| formula | symmetry | system | experimental value | method | cell volume per atom [A^3/atom] |
|---|---|---|---|---|---|
| CaZn2AlSi | Imm2 | - | - | DFT-LDA | 17.0 |
| YCd2BiO6 | R3 | - | - | HSE06 hybrid DFT | 13.8 |
| ordered Si0.25Ge0.75 | R3m | - | - | r2SCAN meta-GGA | 22.1 |
| ZnNiGaAl | P4mm | - | - | MS0 | 13.4 |
| In3Al2P2Sb3 | R3m | (0001) biaxial strain, ε = +3% | - | GAM | 31.8 |
| ZnSe | P3m1 | - | ZnSe (F-43m): volume = 22.76 Å³/atom (diffraction) | HSE06 hybrid DFT | 23.2 |
| Sr4Bi2O | I4/mmm | - | - | r2SCAN meta-GGA | 31.7 |
| PdAg3 | Pm-3m | - | - | PET-OMat-S (machine-learned potential) | 17.1 |
| Ag2Te | P63/mmc | - | Ag2Te (P21/c): volume = 22.58 Å³/atom (295 K, diffraction) | DFT (PBEsol) | 24.2 |
| AgCl | P63mc | - | AgCl (Fm-3m): volume = 21.33 Å³/atom (diffraction) | PET-OMat-S (machine-learned potential) | 27.6 |
| Ge5Sn3 | R3m | - | - | HSE06 hybrid DFT | 27.4 |
| Li6Ag2B | Fm-3m | - | - | PET-MAD-S 1.6 (machine-learned potential) | 15.9 |
| LuVS4 | C2/c | - | - | SevenNet-0 (machine-learned potential) | 19.4 |
| MgHgZn2Te4 | P3m1 | (0001) biaxial strain, ε = -3% | - | HSE06 hybrid DFT | 30.5 |
| Ba3Pt2AuAs3 | R32 | - | - | OFR2 | 25.9 |
| Al5BiAs2Se3 | Pmm2 | - | - | SevenNet-l3i5 (machine-learned potential) | 26.9 |